Formula  Symmetry  Case  Method  Remark  Result  observed
Ge₂Si  P3m1  -  PET-MAD-S 1.6 (machine-learned potential)  -  V/N 22 A^3/atom  -
ordered Sn₀.₂Ge₀.₈Te  Cm  +1.2% biaxial strain in the (001) plane  DFT (PBE)  -  me* 0.20 m_e  -
Fe2Pt3Ni3  P4mm  +2% uniaxial strain along [001]  revTPSS  -  net magnetic moment μ 1.2 μB per atom  -
CuAlTi2O6  R3  -2% uniaxial strain along [1-100]  DFT (r2SCAN)  -  calculated direct gap Eg,dir 1.103 eV  -
CaSnZnO₃  P4mm  -  rev-vdW-DF2  -  E_f -1.8 eV atom⁻¹  -
In4Al4As3Sb5  Pmm2  on the lattice of In4Ga4As3Sb5  DFT (PBEsol)  -  mean nearest-neighbor separation 2.621 angstrom; ⟨dNN⟩ (Al site, 4-fold coordination) 2.605 angstrom  -
ordered Mg₀.₂Zn₀.₈O  C2/m  -1% biaxial strain in the (001) plane  DFT (r2SCAN)  doubtful  hole effective mass (harmonic mean over directions) 0.882 m_e  -
AgCrS₂  R3m  -  DFT (PBE)  -  V/N 18 A^3/atom  volume 17.93 Å³/atom (4 K, diffraction)